DFT results

Within PBE+D3(BJ), ZrTiS4 (space group P3m1, #156) is found to have a minimum optical phonon frequency ω_min at the Γ point (imaginary modes negative) of 20.26 cm⁻¹. Within rVV10, Hf2SeTe3 (space group P3m1) is found to have a cell volume per atom of 30.1 Å^3/atom. Within r²SCAN, MnSr4O6 (space group R-3c, #167) is found to have a net magnetic moment μ of 0.27 μB per atom. Within WC, InLaN2 (space group P4/mmm, #123) (under an applied pressure of 12 GPa) (remark: doubtful) is found to have a mean Fermi velocity ⟨vF⟩ of 3.267 10⁵ m/s. Within GGA-PBE, AgLi4Cl5 (space group R-3m, #166) (-1% axial strain in the [11-20] direction) is found to have a cell volume per atom of 18.0 Å^3/atom. Within PET-OMat-S+D3(BJ) (machine-learned potential), MoWS3Se (space group P3m1, #156) is found to have a cell volume per atom of 18.1 Å^3/atom. CrLaGe3 (space group P6_3/mmc, #194) (-3% isotropic strain within the (0001) plane) was studied in GGA-PBEsol, where its density of states within about 0.2 eV of the Fermi energy equals 0.375 states/eV per atom, its spin polarization near EF equals -63.47 %, its highest spin magnetic moment among all atomic sites equals 1.330 μB, its elastic strain energy equals 30.83 meV/atom and its mean in-plane stress σ∥ (positive = tensile) equals -9.355 GPa. Measurements on unstrained CrLaGe3 (hexagonal BaNiO3-type, P63/mmc) find an ordered moment of 1.25 μB (for Cr). Within MACE-MPA-0 (machine-learned potential), Bi4SbO4Br (space group C2/m, #12) is found to have a modulus of rigidity (Hill average) of 27.55 GPa and an aggregate Young's modulus Y (VRH) of 72.71 GPa.